DFT results

- Pt2 Si3 Ta1 (No. 26), in the VPt$_2$Si$_3$ lattice: LDA computed E$_g$ 0.00 eV
- ScN (P63/mmc): HSE06 computed E$_g$ 1.43 eV [measured: ScN (Fm-3m): band gap = 0.9 eV]
- Pt1 S4 Ta1 (No. 10), under an applied pressure of 0.5 GPa: LDA computed E$_g$ 0.00 eV
- β-GaS (No. 194), (0001) plane strained biaxially by -2.25%, remaining dimensions unchanged: HSE06@PBE computed E$_g$ 2.34 eV [measured: unstrained GaS (beta polytype, hexagonal, P63/mmc): band gap = 2.53 eV (300 K, photomodulated reflectance)]
- zinc-blende HgSe (F-43m): r²SCANh computed E$_g$ 0.00 eV [measured: band gap = 0.0 eV (zero-gap material)]
- PbCdSiTe4 (R3m): LAK computed E$_g$ 0.00 eV
- Mo1 Te4 W1, sheet, ε$_{biax}$ = -0.75% in plane: PBE computed E$_g$ 0.00 eV
- tetragonal PbTiO3 (P4mm), on the lattice of BaTiO3: GW (G0W0 from PBE) computed E$_g$ 3.35 eV
- GaAs (Pa-3), on the lattice of InAs: mBJ computed E$_g$ 0.00 eV [measured: unstrained GaAs (phase not stated): band gap = 1.4 eV (direct, absorption edge)]
- cubic perovskite BaTiO$_3$, biaxially strained by -1.5% in the (001) plane: GW (G0W0 from PBE) computed E$_g$ 3.10 eV [measured: unstrained BaTiO3 (Pm-3m): band gap = 3.41 eV (thermal gap from high-temperature equilibrium conductivity (above 600 C), conductivity minimum vs PO2)]
- Ge1 O4 Si1 (No. 113), (001) plane strained biaxially by +2.4%, remaining dimensions unchanged: HSE06@PBE computed E$_g$ 4.43 eV
- Hf2 K1 O6 Sc1 (No. 121): r²SCANh computed E$_g$ 4.55 eV
- PtPdSi2 (Pm): PBEsol computed E$_g$ 0.00 eV
- InGaN2 (P3m1), P3m1 order with 38% unlike pairs: PBEsol computed E$_g$ 0.24 eV [measured: In0.5Ga0.5N (alloy, wurtzite, P63mc): band gap = 1.75 eV (film, 295 K, optical absorption)]
- HfReSe4 (P2/m), at 4 GPa: LAK computed E$_g$ 0.00 eV
- CuPt-ordered Ga$_2$PAs: PBE0 computed E$_g$ 2.61 eV [measured: Ga2PAs (alloy, F-43m): band gap = 2.0 eV (300 K)]
- Al3 Au1 (No. 221): PBEsol computed E$_g$ 0.00 eV
- monoclinic K$_2$SnBr$_6$: PBE computed E$_g$ 1.80 eV
- Al3 Ir1 (No. 166): vdW-DF-cx computed E$_g$ 0.00 eV
- Cd1 Hg1 S1 Te1 (No. 25), biaxially strained by -0.5% in the (001) plane: WC computed E$_g$ 0.00 eV
- Al1 Mo2 Na1 O8 (No. 3): HSE06@PBE computed E$_g$ 4.10 eV [measured: Al1 Mo2 Na1 O8 (monoclinic, C2/c): optical gap = 4.5 eV (ceramic, diffuse reflectance)]
- N2 Si1 Zn1 (No. 160): HSE03 computed E$_g$ 1.60 eV
- In1 N4 Sc2 Y1 (No. 99), biaxially strained by -1.5% in the (001) plane: PBEsol computed E$_g$ 0.32 eV
- N4 Si2 Zr1 (No. 6), in the GeSi$_2$N$_4$ lattice: PBE0@PBE computed E$_g$ 3.46 eV